DFT results

As measured, In3AlP4 (alloy, P63mc) has a band gap of 2.05 eV (nanostructure, 300 K, cathodoluminescence). When In3AlP4 (space group I-42m) is calculated with mBJ, the computed largest gap near E$_{F}$ is 2.100 eV and the computed gap between the highest occupied and lowest unoccupied levels is 2.100 eV.
We ran PBE0 on a neutral S vacancy (V$_\text{S}$) (site 1 of 3) in barium orthothiosilicate (Ba$_{2}$SiS$_{4}$) (space group P2$_{1}$/m) (calculated in a cell of 28 atoms) and found that its computed largest gap near E$_{F}$ is 3.561 eV and its computed gap between the highest occupied and lowest unoccupied levels is 3.561 eV.
Experimentally, YTaO4 (P2/c) has an optical gap of 5.1 eV (at an unstated temperature, from absorption and luminescence, on a powder). When M'-type yttrium orthotantalate is calculated with N12, the computed largest gap near E$_{F}$ is 4.053 eV and the computed gap between the highest occupied and lowest unoccupied levels is 4.053 eV.
When Br incorporated on the S sublattice (Br$_\text{S}$) in N$_{2}$STh$_{2}$ (space group P$\bar{3}$m1) (1 out of 6) is calculated with PBEsol, the computed largest gap near E$_{F}$ is 1.204 eV and the computed gap between the highest occupied and lowest unoccupied levels is 0.000 eV.